DFT results

Zr4S5Se3, sheet | HSE06 | calculated band gap 1.41 eV
beta-zirconium chloronitride, external pressure of 4.5 GPa | vdW-DF-cx | calculated band gap 1.59 eV [observed: ZrNCl (R-3m) at ambient pressure: band gap = 3.0 eV]
LaSb5O12 (space group No. 166), +2.4% isotropic strain within the (0001) plane | PBEsol | calculated band gap 2.96 eV
Pb2SSe (space group No. 59), external pressure of 1.5 GPa | rVV10 | calculated band gap 0.28 eV [observed: PbS0.5Se0.5 (alloy, Fm-3m) at ambient pressure: band gap = 0.33 eV (300 K)]
BaPbO2 (space group No. 28), +2% [100] uniaxial strain | rev-vdW-DF2 | calculated band gap 1.64 eV
InAlO3 (space group No. 8) | PBE0@PBE | calculated band gap 4.35 eV
platinum(IV) selenide, isolated sheet | GLLB-SC | calculated band gap 1.98 eV
Ga2Al2N3Sb (space group No. 6), with the lattice vectors of Ga2Al2N3As | r2SCAN | calculated band gap 0.00 eV
GeSi2O6 (space group No. 21), +1% isotropic strain within the (001) plane | HSE06@PBE | calculated band gap 6.70 eV
LuTiSeO6 (space group P312), on the lattice of LuTiSO6 | PBE | calculated band gap 0.00 eV
Sb2S3, sheet | HSE06@PBE | calculated band gap 1.93 eV
PbHgSSe (space group No. 156) | PBEsol | calculated band gap 0.31 eV